| compound | symmetry | functional | remark | result | measured |
|---|---|---|---|---|---|
| I4/mcm Mo5Si3(110) on P21/m MoTe2(001) | - | r²SCAN+rVV10 | - | work of separation (WoS) 1.29 J/m^2; smallest cross-interface atomic separation 2.62 Å; work function of the film minus that of the substrate -0.185 eV | - |
| single-layer GaSe/Au(100) interface | - | r²SCAN+rVV10 | - | unrelaxed work of adhesion 0.533 J/m^2; out-of-plane spacing between the 2D layer and the electrode 2.86 Å; contact work function 5.15 eV; shift of the vacuum level caused by the 2D overlayer -0.846 eV | - |
| Zr3In deposited on a-ZrO2 | - | DFT (r2SCAN) | a learned potential made the glass; this method failed a lab check: effective work function on HfO₂ | WF_eff 3.71 eV | - |
| InGaAs (In content 6.25%)/In0.3125Ga0.6875As0.9375P0.0625 heterojunction grown on In0.4375Ga0.5625P(001) | - | HSE06+SOC | - | CBO (second layer relative to the first layer) -0.179 eV; VBO (first layer relative to the second layer) -0.0718 eV; calculated bandgap of the first layer 1.21 eV; calculated bandgap of the second layer 0.956 eV | - |
| CoF2(100) [P42/mnm] covered by GaAs(110) [F-43m] | - | r²SCAN+rVV10 | - | work of separation (WoS) 0.742 J/m^2; smallest cross-interface atomic separation 1.91 Å; interface dipole -0.628 eV | - |
| TiO2(112) [I41/amd] covered by NbGa3(001) [I4/mmm] | - | r²SCAN+rVV10 | - | smallest cross-interface atomic separation 2.07 Å; interface dipole -0.987 eV | - |
| F-43m GaAs(100) on Fm-3m NiO(100) | - | r²SCAN+rVV10 with HSE06 band edges | - | VBO (film relative to the substrate) 1.84 eV; CBO (film relative to the substrate) -1.48 eV | - |
| InGaP (In content 75%)/InP heterojunction grown on InP(001) | - | HSE06+SOC | - | CBO (second layer relative to the first layer) -0.0421 eV; VBO (first layer relative to the second layer) 0.0888 eV; calculated bandgap of the first layer 1.34 eV; calculated bandgap of the second layer 1.38 eV | - |
| In3Y on amorphous SiO2 | - | r²SCAN with HSE06 band edges | a learned potential made the glass; doubtful | ΦBp 5.39 eV | - |
| BN(110) [F-43m] covered by HfS2(0001) [P-3m1] | - | r²SCAN+rVV10 | - | work of separation (WoS) 0.298 J/m^2; smallest cross-interface atomic separation 3.23 Å; interface dipole 0.0941 eV | - |
| Sr3BiN(110) [Pm-3m]/Al2O3(01-12) [R-3c] interface | - | r²SCAN+rVV10 with HSE06 band edges | - | VBO (film relative to the substrate) 4.27 eV; CBO (film relative to the substrate) -3.20 eV | - |
| C49 titanium disilicide | - | DFT (r2SCAN) | - | mean atomic volume 14.2 Å^3/atom | TiSi2 (Fddd): volume = 14.14 Å³/atom (diffraction) |
| GaS(0001) [P63/mmc] covered by V2AlC(0001) [P63/mmc] | - | r²SCAN+rVV10 | - | smallest cross-interface atomic separation 2.31 Å; interface dipole 0.0705 eV | - |
| WSe2(0001) [P63/mmc] covered by Bi2OS2(001) [P4/nmm] | - | r²SCAN+rVV10 | - | work of separation (WoS) 0.360 J/m^2; smallest cross-interface atomic separation 3.66 Å; interface dipole 0.0575 eV | - |
| single-layer WS2/Bi(0001) interface | - | r²SCAN+rVV10 | - | unrelaxed work of adhesion 0.282 J/m^2; out-of-plane spacing between the 2D layer and the electrode 3.31 Å; contact work function 4.22 eV; shift of the vacuum level caused by the 2D overlayer -0.0315 eV | - |
| MoSe2(0001) [P63/mmc] covered by Y2C(0001) [R-3m] | - | r²SCAN+rVV10 | this method failed a lab check: work of separation | work of separation (WoS) 1.46 J/m^2 | - |
| Fm-3m Au(110) on Fm-3m SrF2(110) | - | r²SCAN+rVV10 | this method failed a lab check: work of separation | work of separation (WoS) 0.630 J/m^2 | - |
| BaTiO3(100) [P4mm] covered by Co2FeSi(100) [Fm-3m], fit 2 | - | r²SCAN+rVV10 | this method failed a lab check: work of separation | work of separation (WoS) 3.40 J/m^2 | - |
| trigonal Cd3STe2 | P3m1 | hybrid DFT (HSE06) | - | calculated smallest direct band-gap energy Eg,dir 0.98 eV; calculated fundamental gap including spin–orbit effects 0.68 eV | - |
| YNbO4(010) [C2/c] covered by HfO2(010) [Pbca] | - | r²SCAN+rVV10 | - | work of separation (WoS) 2.72 J/m^2; smallest cross-interface atomic separation 2.12 Å; interface dipole 0.658 eV | - |
| hexagonal Hf3InN2 | P63/mmc | DFT (r2SCAN) | - | ΔHf -1.40 eV per atom | - |
| Sr2Sn(100) [Pnma] covered by ThN(100) [Fm-3m] | - | r²SCAN+rVV10 | this method failed a lab check: work of separation | work of separation (WoS) 0.944 J/m^2 | - |
| YAs/ZnTe(110) Schottky junction | - | r²SCAN with HSE06 band edges | this method failed a lab check: a barrier's change between two contacts on one III–V crystal; this method failed a lab check: a barrier's change between two nitrides or other such compounds on Si or Ge | ΦBn 0.692 eV; ΦBp 1.27 eV | - |
| R-3m Bi(0001) on Im-3m W(100), fit 4 | - | r²SCAN+rVV10 | - | work of separation (WoS) 2.45 J/m^2; smallest cross-interface atomic separation 2.76 Å; work function of the film minus that of the substrate -0.527 eV | - |